We ran PBE on Sn2In2Pd [P4bm, tetragonal] and found that its density is 7.79 g/cm³, its energy above competing phases is 30 meV/atom, its cohesive energy is 3.16 eV/atom and its states at Fermi level is 0.50 per eV per atom. When TiSe3 [Pmmn, orthorhombic] (temperature: 600, doping: 21) is calculated with a constant relaxation time in r2SCAN with spin-orbit coupling, the Seebeck coefficient with 10²¹ electrons per cm³ at 600 K from the bands alone is -143 μV/K and the Seebeck coefficient with 10²¹ holes per cm³ at 600 K from the bands alone is 77 μV/K. We ran r2SCAN+rVV10 on BaSi [Cmcm, orthorhombic] and found that its spin polarisation of the current, negative for the minority spin is 0.0 %, its root-mean-square Fermi velocity is 3.83 10⁵ m/s, its lowest plasma frequency of any direction is 1.16 eV, its resistivity times mean free path is 69.9 10⁻¹⁶ Ω m², its resistivity times mean free path, along the best axis is 39.1 10⁻¹⁶ Ω m² and its resistivity times mean free path, along the worst axis is 139.4 10⁻¹⁶ Ω m². We ran r²SCAN on Ni2Ca3 [I4/mmm, tetragonal] and found that its largest atomic moment is 0.67 μB, its magnetisation is 0.00 T, its size of the spin polarisation at Fermi level is 0.0 % and its lead of parallel spins over the best other order is -9 meV per magnetic atom. We ran r²SCAN on MnCuTlSe2 [I-4m2, tetragonal] and found that its largest atomic moment is 4.06 μB, its magnetisation is 0.00 T and its lead of parallel spins over the best other order is -140 meV per magnetic atom. We ran HSE06+D3 on ZnNaF3 [Pnma, orthorhombic] and found that its formation energy is -2.68 eV/atom. In the lab, it shows a formation enthalpy of -1341 kJ/mol (powder, 298 K, quantitative DTA of the reaction NaF + ZnF2). When Zr2CsSe4 [P2_1/m, monoclinic] is calculated with r2SCAN+rVV10, from the Fermi surface, the mean plasma frequency is 2.49 eV. When magnesite (MgCO3) is calculated with r2SCAN, on the structure from HSE06, of the electrons alone, at long wavelengths, the refractive index in r2SCAN is 1.627 and the birefringence in r2SCAN is 0.173. In the lab, MgCO3 (R-3c) shows a refractive index of 1.634 (calcite type, geometric mean of ordinary (twice) and extraordinary indices) and a size of the birefringence of 0.191 (magnesite, at 589 nm, uniaxial negative). When AlIr2Si2 [P-3m1, trigonal] is calculated with r2SCAN+rVV10, the density is 10.66 g/cm³, the energy above competing phases is 131 meV/atom, the cohesive energy is 6.35 eV/atom and the states at Fermi level is 0.23 per eV per atom. We ran r2SCAN+rVV10 on Pb3AgSbTe5 [R3m, rhombohedral] and found that its volume is 31.7 Å³/atom. When In6HoNa [Fm-3m, cubic] is calculated with PBEsol, quasi-harmonic to first order, the mean linear thermal expansion at 300 K by PBEsol is 22.6 10⁻⁶/K, the mean Grüneisen parameter at 300 K by PBEsol is 1.92 and the thermal pressure coefficient at 300 K by PBEsol is 3.27 MPa/K. We ran PBE on LaLi2Sb [Fm-3m, cubic] and found that its magnetic moment is 0.00 μB/atom. When HgBiAgI6 [P312, trigonal] is calculated with HSE06, the calculated least direct gap is 1.12 eV. We ran r²SCAN on SnTiO4 [Pnc2, orthorhombic] and found that its static dielectric constant is 20.8. We ran r2SCAN, averaged at 300 K on Ga4GeS4 [I-4, tetragonal] and found that its mean hole mass is 1.37 mₑ. We ran HSE06 on RuPS [P21/c] and found that its calculated least direct gap is 1.83 eV. When Mn2Ba2OSe2F2 [I4/mmm, tetragonal] is calculated with r²SCAN, the holes' distance to the next band at their edge is 0.00 eV, the electrons' least distance to the next band, among the states near their edge is 0.00 eV and the holes' least distance to the next band, among the states near their edge is 0.00 eV. When MgTeCl6 [R3] is calculated with r2SCAN+rVV10, the density is 2.89 g/cm³, the energy above competing phases is 27 meV/atom and the cohesive energy is 2.83 eV/atom. We ran r2SCAN+D4 on Hg2AsCl [Pmma, orthorhombic] and found that its magnetic moment is 0.00 μB/atom. When Zr4Hf4N [P-3m1, trigonal] is calculated with r²SCAN, the volume is 20.5 Å³/atom. We ran r²SCAN on AlCa2Ge2 [P4/mbm, tetragonal] and found that its density is 3.76 g/cm³, its cohesive energy is 3.68 eV/atom and its states at Fermi level is 0.411 per eV per atom. We ran r2SCAN+D4 on ScHgSI [Pmmn, orthorhombic] and found that its density is 5.39 g/cm³, its energy above competing phases is 44 meV/atom and its states at Fermi level is 0.29 per eV per atom. When Ti2CoCsO6 [C2/m, monoclinic] is calculated with r2SCAN+rVV10, the magnetic moment is 0.00 μB/atom. We ran r²SCAN on LiPtTe [P63mc] and found that its volume is 19.5 Å³/atom.